Computed values

Cu$_3$SnO$_5$ (Pna2$_1$) was studied in r2SCAN+U, where its ΔH$_f$ equals -1.12 eV per atom. Fe$_7$Ge (I4/mmm) was studied in r2SCAN meta-GGA, where its average volume per atom equals 12.1 Å3/atom. Within G0W0 from HSE06 with spin-orbit coupling, HgIn$_2$GeAs$_4$ (I$\bar{4}$2m) (start: HSE06) is found to have a classification margin from one-shot GW of 0.04 eV and an E$_{inv}$ (G0W0, negative for inverted bands) of -0.04 eV. Within r2SCAN meta-GGA, Cr$_3$Pd (Cmmm) is found to have a largest atom-resolved magnetic moment of 3.04 μB, a magnetic polarization J of 0.00 T and an unsigned degree of spin polarisation at E$_F$ of 0.00 %. Within r2SCAN+U, CaFeScO4 (Pnma) is found to have a mass per unit volume of 4.34 g/cm³ and an E$_{compound}$ − E$_{competing}$ phases of 13 meV per atom. Within r2SCAN meta-GGA, the (100) surface of silicon(IV) oxide (I$\bar{4}$2d) is found to have an E$_{vac}$ − E$_{VBM}$ of 8.66 eV. Experiment gives SiO2 (amorphous) an ionisation energy of 9.4 eV. Within HSEsol, Fr$_2$InCmCl$_6$ (Fm$\bar{3}$m) is found to have an average volume per atom of 36.7 Å3/atom. Within r2SCAN meta-GGA, KTlBiF$_6$ (Cmmm) is found to have a bulk modulus B of 66 GPa. Li$_2$CaNiO$_3$ (R3m) was studied in r2SCAN meta-GGA (remark: the magnetic order is undecided), where its net magnetization equals 0.29 Bohr magnetons per atom. CaScCH (P63mc) was studied in r2SCAN meta-GGA, where its average volume per atom equals 16.0 Å3/atom. Within r2SCAN meta-GGA, TiNiSi-type MnNiSi is found to have a shear modulus of elasticity of 89 GPa and a Young's modulus (Y) of 224 GPa. The (001) surface of Na$_2$HgSn (Cmcm) was studied in r2SCAN+rVV10, where its surface energy per unit area equals 0.55 J m⁻². monoclinic lanthanum scandium nitride (LaScN2) (C2/m, monoclinic) was studied in r2SCAN meta-GGA, where its calculated min. direct gap equals 1.14 eV. Within r2SCAN meta-GGA, YInHfTe$_5$ (P2$_1$/m) is found to have a calculated E$_{gap}$ of 0.90 eV. orthorhombic scandium tungsten germanide (ScWGe2) (Cmmm, orthorhombic) was studied in r2SCAN meta-GGA, where its ΔH$_f$ equals -0.40 eV per atom. alpha-elemental chromium (spin polarisation off) was studied in r2SCAN+rVV10, where its average volume per atom equals 11.2 Å3/atom. In the lab, Cr (Im-3m) shows a volume of 11.99 Å³/atom (diffraction).